crystal & symmetry & case & method & remark & result & measured \\
\hline
RuNbCrSe$_6$ & Cm & - & r2SCAN+rVV10 & - & density ρ 6.34 g/cm³; energy relative to competing phases 84 meV per atom; cohesive energy 4.39 eV per atom; total DOS at the Fermi energy 0.43 per eV per atom & - \\
Mg$_5$La$_3$Ca & Immm & - & r2SCAN & the magnetic order is undecided & maximum magnetic moment on an individual atom 0.30 Bohr magnetons; magnetization 0.04 T; modulus of the electron spin polarization P(E$_F$) 8 % & - \\
MoP$_4$ & Pmc2$_1$ & spin polarization neglected & r2SCAN+rVV10 & - & density ρ 4.20 g/cm³; cohesive energy 4.29 eV per atom & - \\
orthorhombic CoTe$_2$ & - & compare: elements & LDA & - & DFT-LDA atomic volume 20.46 A^3/atom; energy of formation ΔE$_f$ (DFT-LDA) -0.258 eV per atom; largest magnetic moment on any atom from DFT-LDA 0.00 Bohr magnetons & volume = 21.60 Å³/atom (diffraction), formation enthalpy = -19.5 kcal/mol (measured at 603-723 K, corrected to 298 K with estimated heat capacity change, emf cell) \\
Nb4Mn6AuGa & P-3m1 & - & r2SCAN & - & ΔE$_f$ -0.1 eV per atom & - \\
LaTi3O6 & Cm & - & r2SCAN+U & - & ΔE$_f$ -3.3 eV per atom & - \\
RuNiLaBaO$_6$ & R3 & - & r2SCAN, by a search for non-collinear orders & - & net moment μ$_{net}$ with unconstrained spin directions 0.00 μB per formula unit & - \\
AlLaSi$_2$ & P$\bar{6}$m2 & - & r2SCAN & - & density ρ 3.98 g/cm³; energy relative to competing phases 132 meV per atom; cohesive energy 4.65 eV per atom; total DOS at the Fermi energy 0.46 per eV per atom & - \\